Q: What does HSE06 give for monoclinic Bi₂O₆PdZn in P2₁/c?
A: The computed VBM–CBM gap is 1.8 eV.

Task: estimate the HSE06 result for trigonal CuITeZn in P3m1.
Answer: computed VBM–CBM gap 2.1 eV

Task: estimate the HSE06 result for rhombohedral ClK₂N₃ in R3̄m.
Answer: computed VBM–CBM gap 5.5 eV

Task: estimate the DD-r²SCANH with spin-orbit coupling result for monoclinic BiBrCaO₂ in P2₁/m.
Answer: computed VBM–CBM gap 4.9 eV

Task: estimate the HSE06 result for triclinic Br₂Te₂Th in P1̄.
Answer: computed VBM–CBM gap 1.9 eV

Task: estimate the r2SCAN result for monoclinic O₅Pb₂U in C2/c.
Answer: computed VBM–CBM gap 1.7 eV

Q: What does HSE06 give for trigonal CsF₂NbO₂ in P31m?
A: The computed VBM–CBM gap is 4.6 eV.

Q: What does HSE06 give for monoclinic F₄LiRh in P2₁/c?
A: The computed VBM–CBM gap is 3.1 eV.

Task: estimate the HSE06+D3 result for YGaSe3 in Cmc21.
Answer: computed VBM–CBM gap 2.1 eV

Task: estimate the r²SCAN+rVV10 result for delafossite copper scandium oxide in R3̄m.
Answer: computed VBM–CBM gap 2.4 eV
In the lab, it shows an optical gap of 3.88 eV (3-layer polytype, powder, UV-vis absorption spectra).

Task: estimate the DD-RSH-CAM with spin-orbit coupling result for trigonal antimony telluroiodide in P3m1.
Answer: computed VBM–CBM gap 0.8 eV
Experiment gives SbTeI (phase not stated) an optical gap of 1.25 eV (along c, light polarised E parallel to c).

Task: estimate the HSE06+D3 result for monoclinic F₈Sb₂Zn in C2/m.
Answer: computed VBM–CBM gap 5.7 eV

Q: What does r2SCAN give for orthorhombic N₄Sr₃U in Fmm2?
A: The computed VBM–CBM gap is 1.4 eV.

Q: What does HSE06 give for trigonal As₂Be₂Mg in P3̄m1?
A: The computed VBM–CBM gap is 1.0 eV.

Task: estimate the HSE06 result for NaBaCuO3 in P2/m.
Answer: computed VBM–CBM gap 2.5 eV

Q: What does HSE06 give for Li2Sn2Te3 in R-3m?
A: The computed VBM–CBM gap is 1.0 eV.

Q: What does HSE06 give for tetragonal lanthanum oxybromide in P4/nmm?
A: The computed VBM–CBM gap is 5.2 eV.
In experiments on it, the optical gap is 5.35 eV (powder, diffuse reflectance edge).

Q: What does HSE06 give for monoclinic ClFHg₂I₂ in Cm?
A: The computed VBM–CBM gap is 2.9 eV.

Q: What does HSE06 give for cubic Li₂MgSi in F4̄3m?
A: The computed VBM–CBM gap is 0.5 eV.

Task: estimate the HSE06 result for orthorhombic InMgPS in Pmn2₁.
Answer: computed VBM–CBM gap 1.9 eV

Task: estimate the r2SCAN result for orthorhombic Li₄Si₄Y₃ in Immm.
Answer: computed VBM–CBM gap 0.0 eV

Q: What does r2SCAN give for monoclinic Br₂ClGaO₆ in C2?
A: The computed VBM–CBM gap is 2.4 eV.

Q: What does HSE06 give for Al2UO6 in P-31m?
A: The computed VBM–CBM gap is 3.1 eV.

Q: What does HSE06 give for monoclinic KP₇ in P2₁/m?
A: The computed VBM–CBM gap is 2.2 eV.

Task: estimate the HSE06 result for triclinic Ba₅C₁₂CaN₁₂O₁₂ in P1̄.
Answer: computed VBM–CBM gap 6.0 eV

Task: estimate the HSE06 result for CdHTeF in P63.
Answer: computed VBM–CBM gap 2.1 eV

Q: What does r2SCAN give for rhombohedral CdO₆TeZn₂ in R3?
A: The computed VBM–CBM gap is 1.7 eV.

Q: What does HSE06 give for orthorhombic Ag₂GeS₃ in Cmc2₁?
A: The computed VBM–CBM gap is 1.7 eV.
Measurements on Ag2GeS3 (Cmc21) find a band gap of 2.04 eV (powder, UV-vis diffuse reflectance).

Q: What does HSE06 give for monoclinic F₄MoNNa in Cc?
A: The computed VBM–CBM gap is 4.0 eV.

Q: What does HSE06 give for delafossite AgO₂Rh?
A: The computed VBM–CBM gap is 2.1 eV.
Experiment gives AgO2Rh (R-3m) a band gap of 1.7 eV (powder, diffuse reflectance).

Task: estimate the HSE06 result for Bi2I5Cl in Cm.
Answer: computed VBM–CBM gap 2.4 eV

Task: estimate the HSE06 result for orthorhombic AuLi₃S₂ in Ibam.
Answer: computed VBM–CBM gap 2.8 eV